First-principles data

Compound; Symmetry; Case; Method; Remark; Result; experiment
BaSr2Nb3O9; P4/mmm; +2.4% equibiaxial strain in (110); DFT (r2SCAN); -; "density of states within about 0.4 eV of the Fermi level 0.253 states/eV per atom; mean in-plane stress, positive in tension 7.106 GPa"; -
Si3Ge5; P-43m; -0.5% equibiaxial strain in (001); Tersoff (force field); without LO-TO splitting; highest zone-center phonon 443 cm⁻¹; -
SnSi3O8; Cmmm; +2.4% uniaxial deformation along [100], cell otherwise fixed; SCAN; -; "energy relative to the unstrained cell 8.180 meV/atom; uniaxial stress, positive in tension 12.70 GPa"; -
RuAl; P-6m2; lattice fixed to that of RuIr; DFT (LDA); -; density of states within about 0.2 eV of the Fermi level 0.790 states/eV per atom; -
Hf4S7Se; Pm; -; DFT (LDA); -; hole mass (harmonic mean over directions) 0.303 m_e; -
ScB4N5; R3m; -; DFT (LDA); -; hole mass (harmonic mean over directions) 0.752 m_e; -
Mo2S3Se; P-3m1; -; PBE+D3(BJ); -; volume 17.9 Å³ per atom; -
InGaAl2O6; R3; -; mBJ; -; electron effective mass 0.37 electron masses; -
Hf2CoNi3Si4; C222; -1.5% biaxial strain in the (001) plane; DFT-PBE; -; volume 13.4 Å³ per atom; -
rutile SnO2; P42/mnm; +3% biaxial strain in the (001) plane; rigid-ion Morse (force field); -; volume 12.5 Å³ per atom; unstrained SnO2 (P42/mnm): volume 11.91 Å³/atom (diffraction)
InAl2AsSb2; Cm; -; WC; -; hole mass (harmonic mean over directions) 0.121 m_e; -
HfTi2N3; Immm; -; PET-OMat-S (machine-learned potential); without LO-TO splitting; highest zone-center phonon 569 cm⁻¹; -
ZrGe3O8; Cmmm; -; DFT-PBEsol; -; volume 10.3 Å³ per atom; -
LuCo2GeSi; I4mm; lattice fixed to that of LaCo2GeSi; DFT-PBE; -; density of states within about 0.2 eV of the Fermi level 0.695 states/eV per atom; -
PtBi2; P-3m1; input structure in space group P-3m1; DFT-PBE; -; "density 12.11 g/cm³; mean distance to the nearest neighbour 2.797 Å; lattice constant a 4.169 Å; lattice constant c 5.587 Å; shortest distance from Pt to another atom 2.797 Å"; PtBi2 (pyrite, Pa-3): density 13.526 g/cm³ (298 K)
CuS; Fm-3m; -; DFT (LDA); -; "density of states within about 0.2 eV of the Fermi level 0.484 states/eV per atom; mean Fermi velocity 8.122 10⁵ m/s; energy relative to the P63/mmc structure 80.23 meV/atom"; -
InBr; Cmcm; +2% uniaxial deformation along [100], cell otherwise fixed; rev-vdW-DF2; -; "mean distance to the nearest neighbour 3.028 Å; shortest distance from In to its first shell of neighbours 3.028 Å; longest distance from In to its first shell of neighbours 3.893 Å"; -
NiO; P63mc; on the lattice of ZnO; DFT-PBE; -; "density of states within about 0.2 eV of the Fermi level 0.864 states/eV per atom; mean Fermi velocity 1.984 10⁵ m/s; spin polarisation near the Fermi level -79.67 %; largest spin moment on one atom 1.546 μB"; unstrained NiO (Fm-3m): ordered moment 1.81 μB (single crystal, for Ni, form factor extrapolated to Q = 0, neutron diffraction)
KBaI3; P4/mbm; -; PW91; -; formation energy -1.90 eV per atom; -
SnNiBr4; -; 2D form; HSE03; -; magnetic moment 0.33 μB per atom; -
Al4P2AsSb; R3m; -; r²SCAN+SOC; -; lowest optical phonon at the zone centre (negative if imaginary) 54.55 cm⁻¹; -
tetragonal CaWO4; -; -; DFT-PBE; -; calculated smallest direct gap 4.026 eV; -
InGa2N3; P3m1; -; PET-OMat-S (machine-learned potential); -; formation energy -0.27 eV per atom; -
L10 NiFe; P4/mmm; +5.4% shear strain between [110] and [001]; EAM (force field); without LO-TO splitting; highest zone-center phonon 564 cm⁻¹; -